First-principles data

With PBE+D3, we obtain for In2GeSiO7 (Cm) (biaxial ε∥ = +3.6%, (001) plane) an effective mass of electrons of 0.28 m_e.

With AM05, we obtain for SrHfO3 (Imma) a volume of 13.6 Å^3/atom.

Calculations on Nb4CN3 (Cmmm) with DFT-PBE yield a lowest Γ-point phonon frequency excluding acoustic modes (imaginary reported as negative) of 96.30 cm^-1.

Calculations on Sn2GePb5 (Pmm2) (biaxial ε∥ = +2%, (001) plane) with DFT (LDA) yield a density of electronic states g(E) within roughly 0.2 eV on either side of the Fermi level of 0.225 states/eV per atom.

With DFT-PBE, we obtain for AlGaN2 (Cm) (biaxial ε∥ = +2%, (001) plane) a distance from Ga to its farthest first-shell neighbor of 2.007 angstrom and a strain perpendicular to the (001) plane of -1.404 %.

With LAK, we obtain for Zr2SnCGe2 (I-4m2) (biaxial ε∥ = -4.5%, (001) plane) a volume of 24.1 Å^3/atom.

Measurements on unstrained TiN (Fm-3m) find a longitudinal speed of sound of 9.4 km/s (Brillouin scattering), a transverse speed of sound of 5.72 km/s (Brillouin scattering) and a Debye temperature of 650 K. With PET-OMat-S (machine-learned potential), we obtain for titanium(III) nitride (TiN) (keeping the HfN lattice) a longitudinal sound speed in the polycrystalline material of 7.322 km s⁻¹, a polycrystalline transverse sound velocity of 4.369 km s⁻¹ and a Debye temperature from elastic constants of 635.1 K.

Calculations on HfZr3Se8 (P-3m1) (-0.8% biaxial strain in the (0001) plane) with PET-OMat-S+D3(BJ) (machine-learned potential) yield a ΔE vs. the undeformed cell of 1.246 meV per atom and an average in-plane stress (tensile positive) of -1.060 GPa.

Calculations on Cd2PCl (P3m1) with DFT-r2SCAN yield a formation energy of -0.48 eV/atom.

Calculations on Pt3Ta5Si8 (Pm) (biaxial ε∥ = +1.5%, (001) plane) with PET-OMAD-S (machine-learned potential) yield a ΔE vs. the undeformed cell of 3.973 meV per atom and an average in-plane stress (tensile positive) of 2.759 GPa.

With DFT-PBE, we obtain for AgAu4Cr (Cmc21) a formation energy of 0.13 eV/atom.

With DFT-r2SCAN, we obtain for MgMnO2 (I41/amd) a maximum site-projected spin moment of 4.500 μB.

With GW (G₀W₀@PBE), we obtain for Al2GaSb3 (P3m1) a calculated band gap Eg of 0.81 eV.

Calculations on SnZnCdO4 (Imma) with HSE06@PBE yield a calculated minimum vertical band gap of 2.062 eV.

With CHGNet 0.3.0 (machine-learned potential), we obtain for SnGeO4 (Cmmm) (+1.5% uniaxial strain parallel to [100]) (remark: without LO-TO splitting) a maximum zone-center phonon frequency (no LO-TO splitting) of 708 cm^-1.

Calculations on TiHfB2 (Pmc21) (biaxial ε∥ = -4.5%, (001) plane) with DFT-PBEsol yield a volume of 10.9 Å^3/atom.

Calculations on Co3LiC (Pm-3m) (ferromagnetic order) with DFT-PBE yield a net spin moment of 0.40 μ_B/atom.

Calculations on PbAgAu4La2 (R-3m) with DFT-PBE yield a ρ_calc of 11.99 g/cc, a nearest-neighbor distance averaged over all atoms of 3.065 angstrom, an a-axis lattice constant of 5.125 angstrom, a c-axis lattice parameter of 25.21 angstrom and a ⟨d⟩ from the Pb site to its 2 NNs of 3.186 angstrom.

Calculations on MoTi2ZrN4 (R3m) (biaxial ε∥ = +1.2%, (10-10) plane) with PET-MAD-S 1.6 (machine-learned potential) yield a volume of 10.4 Å^3/atom.

With DFT-PBE, we obtain for NbTaN2 (P-6m2) a volume of 11.0 Å^3/atom.

Calculations on Ga5P2As3 (R3m) with DFT-PBE yield a ρ_calc of 4.681 g/cc, a nearest-neighbor distance averaged over all atoms of 2.424 angstrom, an a-axis lattice constant of 3.995 angstrom, a c-axis lattice parameter of 48.93 angstrom and a ⟨d⟩ from the Ga site to its 4 NNs of 2.447 angstrom.

With DFT (LDA), we obtain for barium dihydride (BaH2) (Fm-3m) a calculated minimum vertical band gap of 1.608 eV.

With DFT (LDA), we obtain for Ga2SeS (Cm) (remark: doubtful: it includes the strain energy of another functional's geometry) a formation energy of -0.62 eV/atom.

Calculations on Cu2ScGaO4 (P-3m1) with DFT-r2SCAN yield an incompressibility of 160 GPa.

Calculations on CdMn5Se (P4/mmm) with DFT-PBEsol yield a net spin moment of 0.00 μ_B/atom.

With SevenNet-l3i5 (machine-learned potential), we obtain for Sn3HfO8 (Amm2) a volume of 11.8 Å^3/atom.

With DFT-PBEsol, we obtain for Cd5Th3 (Cmcm) a volume of 25.9 Å^3/atom.

With DFT-r2SCAN, we obtain for VNb2KO7 (Pmc21) a maximum site-projected spin moment of 1.910 μB.

With DFT-PBEsol, we obtain for AlInO3 (R3c) an effective mass of electrons of 0.28 m_e.

With DFT-PBE, we obtain for W3CsO9 (P6/mmm) a density of electronic states g(E) within roughly 0.4 eV on either side of the Fermi level of 0.122 states/eV per atom.

With optB88-vdW, we obtain for Hf2Mo3N5 (R-3m) a density of electronic states g(E) within roughly 0.2 eV on either side of the Fermi level of 0.556 states/eV per atom.

As measured, AgBr (Fm-3m) has a volume of 24.07 Å³/atom (diffraction). Calculations on B1 silver monobromide (P21/m symmetry prior to optimization) with GFN1-xTB (tight binding) yield a volume of 25.1 Å^3/atom.